Computed values

PET-OMAD-S (machine-learned potential) gives LiInSi (F-43m, cubic) a volume of 19.9 Å³/atom.

PET-OMAD-S (machine-learned potential) gives MgO (Fm-3m, cubic) (-2.4% biaxial strain parallel to (001)) a volume of 9.1 Å³/atom. Measurements on unstrained MgO (Fm-3m) find a volume of 9.31 Å³/atom (296 K, diffraction).

DFT (PBEsol) predicts that rock-salt TaC has a volume of 10.9 Å³/atom. In the lab, it shows a volume of 11.04 Å³/atom (diffraction).

r2SCAN meta-GGA predicts that KYSe2 (R-3m, rhombohedral) has a volume of 29.1 Å³/atom.

PET-OMAD-S (machine-learned potential) predicts that ordered Mg0.25Cd0.75Ag (Im-3m, cubic) has a volume of 18.0 Å³/atom.

PET-MAD-S 1.6 (machine-learned potential) predicts that zinc-blende InP (-2.4% [110] uniaxial strain) has a volume of 25.4 Å³/atom. When unstrained InP (F-43m) is measured, the volume is 25.27 Å³/atom (diffraction).

SevenNet-0 (machine-learned potential) predicts that HfMoVC2 (R3m) has a volume of 12.3 Å³/atom.

PET-OMat-S (machine-learned potential) predicts that FeSi-type PtAl (1.5 GPa) has a volume of 14.7 Å³/atom.

optB86b-vdW gives C15 YIr2 (Fd-3m, cubic) a volume of 17.9 Å³/atom. Measurements on it find a volume of 17.75 Å³/atom (diffraction).

GFN1-xTB (tight binding) gives cubic BAs (F-43m, cubic) (10 GPa) a volume of 12.4 Å³/atom. When BAs (F-43m) at ambient pressure is measured, the volume is 13.63 Å³/atom (diffraction).

r2SCAN meta-GGA predicts that Mo2CAl (P-6m2) has a volume of 13.1 Å³/atom.

DFT (PBEsol) gives L21 LuCu2In a volume of 16.8 Å³/atom. Measurements on it find a volume of 17.24 Å³/atom (diffraction).

DFT (PBEsol) gives alpha-GeTe (R3m, rhombohedral) a volume of 26.0 Å³/atom. Experiment gives GeTe (Fm-3m) a volume of 26.81 Å³/atom (diffraction).

LAK gives ceria (CeO2) (+2% [111] uniaxial strain) a volume of 13.9 Å³/atom. In the lab, unstrained CeO2 (Fm-3m) shows a volume of 13.19 Å³/atom (295 K, diffraction).

DFT (PBEsol) gives AlGaN2 (I-42d) a volume of 10.9 Å³/atom.

rev-vdW-DF2 predicts that A15 W3Si (Pm-3n, cubic) has a volume of 14.9 Å³/atom.

DFT-LDA gives half-Heusler LiZnP (-0.5% [001] uniaxial strain) a volume of 14.6 Å³/atom. As measured, unstrained LiZnP (F-43m) has a volume of 16.08 Å³/atom (diffraction).

GFN1-xTB (tight binding) predicts that α-Sn (Fd-3m, cubic) (2 GPa) has a volume of 33.3 Å³/atom. In experiments on Sn (Fd-3m) at ambient pressure, the volume is 34.19 Å³/atom (diffraction).

r2SCAN meta-GGA gives NiCu3 (P4/mmm) a volume of 11.1 Å³/atom.

r2SCAN meta-GGA predicts that TiNbC (P3m1, trigonal) has a volume of 13.5 Å³/atom.

SevenNet-l3i5+D3(BJ) (machine-learned potential) predicts that rock-salt SrS (Fm-3m) has a volume of 26.9 Å³/atom. In experiments on SrS (Fm-3m), the volume is 27.27 Å³/atom (diffraction).

PET-MAD-S 1.6 (machine-learned potential) gives SnSi5 (I-4m2, tetragonal) (-1.5% biaxial strain parallel to (001)) a volume of 21.9 Å³/atom.

PW91 predicts that LiGa2 (Fm-3m) has a volume of 18.4 Å³/atom.

PET-OMAD-S (machine-learned potential) gives Al (Fm-3m, cubic) (-1% [001] uniaxial strain) a volume of 16.1 Å³/atom. Experimentally, unstrained Al (Fm-3m) has a volume of 16.60 Å³/atom (diffraction).